DFT results

Compound, Space group, System, measured, Functional, Remark, Result
AgCrTiS4, "P2, No. 3", "Ta_Ti defect (site 2 of 2), substituted fraction x = 1/4", -, r²SCAN, -, M_tot per cell 11 μ_B; maximum spin magnetic moment on a single atom 2.803 μ_B
PdPtBi2, P-3m1, -, -, PBEsol+DMFT, -, largest paramagnetic-state d-shell local moment at long times 0.017 μ_B; max. instantaneous d moment 0.687 μ_B; ratio of the quasiparticle effective mass to the band mass 1.009
Ca7Mg2N6, C2/m, -, -, HSE06, -, computed largest energy gap near the Fermi level 2.124 eV; computed energy gap between occupied and unoccupied states 2.124 eV
EuHgGeSe4, "Ama2, No. 40", -, band gap = 1.97 eV (UV-vis-NIR diffuse reflectance), HSE06, -, computed largest energy gap near the Fermi level 1.244 eV; computed energy gap between occupied and unoccupied states 1.244 eV; maximum spin magnetic moment on a single atom 6.946 μ_B
Sr2Zn3O5, -, "(010)-oriented slab, roughly 8 angstroms thick, using the ordered phase's crystallographic axes, outermost zinc atoms replaced by mercury", -, sX-LDA, -, computed E_g (direct) 2.014 eV
Ag2HgSnS4, "Pmn21, No. 31", -, "Ag2HgSnS4 (orthorhombic): density = 5.774 g/cm³ (calculated from lattice parameters, X-ray)", r²SCAN, -, ρ 5.566 g/cc; mean nearest-neighbour distance 2.463 Å; lattice parameter a 8.073 Å; lattice constant b 7.213 Å; c 6.796 Å; mean nearest-neighbour (NN) distance of sulfur for a coordination number of 4 2.527 Å
IrRh2Pt, "P4/mmm, No. 123", "(110) surface, 5.7 Å thick", -, HSE06, -, computed E_g 0.00 eV
SnSSe, "Pccm, No. 49", -, "SnSSe (alloy, P-3m1): band gap = 1.59 eV (nanostructure, diffuse reflectance)", LDA, -, computed E_g 1.41 eV
GeSi6C, "R3m, No. 160", "(11-20) surface, 7.4 Å thick", -, r²SCAN+SOC, -, electronic DOS in a window of about ±0.2 eV centered on the Fermi energy 0.190 states/eV per atom
Cu4MnSi2S7, "P1, No. 1", "V_S^0 defect (site 2 of 4), 28 atoms per supercell, pure elements as reference", -, PBEsol, -, ΔE_f 2.77 eV
Mg2GaBiO6, "R3, No. 146", "V_Bi^0 defect, 40 atoms per supercell, pure elements as reference", -, PBEsol, -, ΔE_f 9.73 eV
Ta3Cr8Ga, "P3m1, No. 156", "Mo_Cr defect (site 2 of 4), substituted fraction x = 1/24", -, HSE06, -, electronic DOS in a window of about ±0.4 eV centered on the Fermi energy 0.457 states/eV per atom
C15 RbBi₂, -, "potassium replacing rubidium, 12.5% K doping", -, LAK, "doubtful: the k-mesh, or the interpolation on it, may be too coarse", electronic DOS in a window of about ±0.4 eV centered on the Fermi energy 0.277 states/eV per atom
PtNi12Sb3, "P4/mmm, No. 123", "Zn_Ni defect (site 5 of 5), x_Zn = 8.33%", -, vdW-DF3-opt2, -, electronic DOS in a window of about ±0.4 eV centered on the Fermi energy 1.075 states/eV per atom
Fe3Al2Si3, "P-1, No. 2", "Ta_Fe defect (12-fold site), substituted fraction x = 1/12", -, AM05, -, M_tot per cell 0.999 μ_B; maximum spin magnetic moment on a single atom 0.435 μ_B
Ba4PbSeI2, P2/m, "S substituting for I (site 1 of 2), 1 in 8", -, r²SCAN, -, substitution energy -0.33 eV
BaRu4Sb12, "Im-3, No. 204", "Fe_Ru defect, substituted fraction x = 1/8", -, PBEsol, -, electronic DOS in a window of about ±0.4 eV centered on the Fermi energy 0.604 states/eV per atom; spin polarisation near the Fermi level -11.80 %; M_tot per cell 1.089 μ_B; maximum spin magnetic moment on a single atom 0.974 μ_B
VIr2Zn, "P4/mmm, No. 123", "Ga_Zn defect, substituted fraction x = 1/8", -, r²SCAN+SOC, -, electronic DOS in a window of about ±0.4 eV centered on the Fermi energy 0.703 states/eV per atom
La2Mo2C3, "C2/m, No. 12", "(010) surface, 6.9 Å thick", -, r²SCAN, -, mean nearest-neighbour distance 2.147 Å; geometric slab thickness excluding atomic radii 5.331 Å; minimum nearest-neighbour distance 1.965 Å
PtAuAg2, "Pmm2, No. 25", -, -, mBEEF, doubtful: it includes the strain energy of another functional's geometry, ΔE_f 0.01 eV atom⁻¹
TiO2, -, "(001)-oriented slab, approximately 7 Å thick, with Hf on the outermost Ti sites", -, HSE06, -, electron affinity 1.83 eV
Sc3N2, "P-3m1, No. 164", "H_i^0 defect, supercell size: 35 atoms", -, r²SCAN, -, maximum atomic displacement in the host lattice 0.017 Å
Fe, -, "(0001)-oriented slab, approximately 8 Å thick, with Ni on the outermost Fe sites", -, AM05, -, electronic DOS in a window of about ±0.2 eV centered on the Fermi energy 0.986 states/eV per atom; spin polarisation near the Fermi level 0.33 %; maximum spin magnetic moment on a single atom 2.231 μ_B
Pt4GaSn, "P4/mmm, No. 123", "Cd_Ga defect, substituted fraction x = 1/4", -, OFR2, doubtful: it includes the strain energy of another functional's geometry, substitution energy 2.03 eV